DFT results

crystal & symmetry & system & observed & method & remark & result \\
\hline
Hf4TaRu5 & P4/mmm & slab: large & - & r²SCAN & - & OH adsorption energy using the regularized-restored SCAN (r²SCAN) functional -2.201 eV \\
NbNiSi & Pnma & interstitial He & - & r²SCAN & - & He binding energy (one added atom) -4.26 eV; effective volume of one added helium atom 6.4 Å^3; Δμ_tot of the cell upon incorporation of a single He atom 0.00 μ_B \\
palladium silver sulfide PdAg2S & Cmcm & - & - & r²SCAN & - & E_form -0.20 eV per atom \\
Be2SnGeAs4 & I-4 & - & - & r²SCAN & - & theoretical density 5.03 g/cm3; energy above the lowest-energy combination of other phases 11 meV per atom; crystal binding energy relative to isolated atoms 3.51 eV per atom \\
lanthanum tin sulfide La12Sn5S28 & P1 & - & La3Sn1.25S7 (alloy, hexagonal, P63): density 4.775 g/cm³ (single crystal, calculated from X-ray cell) & r2SCAN+rVV10 & - & theoretical density 4.72 g/cm3; energy above the lowest-energy combination of other phases 25 meV per atom; crystal binding energy relative to isolated atoms 5.31 eV per atom \\
MnAl2O4 spinel & Fd-3m & - & - & r²SCAN & - & total magnetic moment per atom 0.00 μB/atom \\
sodium thallium gadolinium chloride Na2TlGdCl6 & P21 & - & - & r²SCAN & - & V/N 27.4 A^3/atom \\
praseodymium iridium chloride PrIrCl & P-3m1 & - & - & r2SCAN+rVV10 & - & B_0 46 GPa \\
zirconium tantalum carbide ZrTaC2 & R-3m & - & - & r²SCAN & - & mean specific surface energy of the Wulff polyhedron 1.67 J/m^2; relative area of the most exposed facet family in the Wulff construction 100 %; particle flatness (Wulff model) 1; particle elongation (Gibbs–Wulff construction) 1.01; particle sphericity from the Wulff construction 0.81; ΔE_f (5 nm particle) -0.712 eV per atom \\
stannite-type Cu2ZnGeS4 & - & Ru_Cu defect & - & the study of a defect (r2SCAN, against HSE06's band edges) & - & mid-gap defect formation energy in the most favourable chemical-potential limit 2.70 eV \\
Sb2OSe2(100) surface & P4/nmm & - & - & r2SCAN+D4 & perhaps lowered by a distortion & γ_surf 0.23 J/m^2 \\
double perovskite Ca2FeMoO6 & - & - & volume 11.52 Å³/atom (diffraction) & HSE & - & V/N 11.4 A^3/atom \\
strontium manganese fluoride SrMn2F6 & Pnma & - & - & r2SCAN+U+rVV10 & - & E_form -3.37 eV per atom \\
intermetallic BaGa3Sn(103) surface & I4mm & - & - & r²SCAN & - & γ_surf 0.61 J/m^2 \\
zirconium tin oxide ZrSnO4 & Cmmm & - & - & G0W0 with the Bethe-Salpeter equation (from r2SCAN) & - & calculated optical bandgap at the G0W0/BSE level 4.16 eV; lowest direct exciton energy (G0W0+BSE) 4.16 eV; calculated exciton binding energy E_b accounted for in the optical band gap 0.28 eV \\
copper tantalum oxide CuTaO3 & R-3c & - & - & HSE & - & HSE06 conduction-band complexity factor 5.5; effective mass m* of electrons along the axis of smallest mass from the HSE06 hybrid functional 0.46 m_0; effective mass m* of electrons along the axis of largest mass from the HSE06 hybrid functional 0.76 m_0; HSE06 minimum direct CB1–CB2 splitting near the CBM 0.03 eV; assured HSE06 conduction-band complexity factor 5.5; assured electron DOS mass m_de calculated with the HSE06 hybrid functional 1.95 m_0 \\